* monoclinic Tl2Pb2Se3 (C2/m): HISS theoretical lowest direct band-gap energy E_dir 1.346 eV
* LaTlSeTe (R3m): rSCAN theoretical lowest direct band-gap energy E_dir 2.352 eV
* triclinic ZnPS3 (P-1): TM theoretical lowest direct band-gap energy E_dir 3.118 eV
* rhombohedral BaSrBiAt (R3m): HSE06 hybrid DFT theoretical lowest direct band-gap energy E_dir 1.413 eV, hole effective mass m_h* harmonically averaged over directions 0.436 m_0
* monoclinic Ge2Sb2SeTe4(010) (Cm), thickness t = 5.9 Å: HSEsol theoretical lowest direct band-gap energy E_dir 1.423 eV [experimental value: Ge2Sb2SeTe4 (alloy, R-3m): band gap 0.59 eV (film, FTIR reflectance and ellipsometry)]
* cubic SnF3(001) (Fm-3m), thickness t = 8.7 Å: HSEsol theoretical lowest direct band-gap energy E_dir 5.393 eV
* CdHgTe2 (Pnma), (100) surface, 11.6 Å film: DFT (PBEsol) theoretical lowest direct band-gap energy E_dir 0.915 eV
* monoclinic NaAgF2(100) (C2/m), thickness t = 10.9 Å: HSEsol theoretical lowest direct band-gap energy E_dir 3.926 eV
* monoclinic Sr2SiF8(001) (C2/m), thickness t = 8.7 Å: HSE06 hybrid DFT theoretical lowest direct band-gap energy E_dir 7.274 eV
* monoclinic BiSb3Te6 (Pm), 2D sheet, 1L nanosheet: GLLB-SC theoretical lowest direct band-gap energy E_dir 1.521 eV [experimental value: bulk BiSb3Te6 (alloy, R-3m): band gap 0.17 eV (FTIR absorption edge)]
* monoclinic Rb2SnZn2Te4(010) (C2/m), thickness t = 8.9 Å: HSE06 hybrid DFT theoretical lowest direct band-gap energy E_dir 1.730 eV
* CsBr (P63/mmc), (11-20) surface, 12.4 Å film: HSE06 hybrid DFT theoretical lowest direct band-gap energy E_dir 4.658 eV [experimental value: bulk CsBr (Pm-3m): band gap 7.18 eV]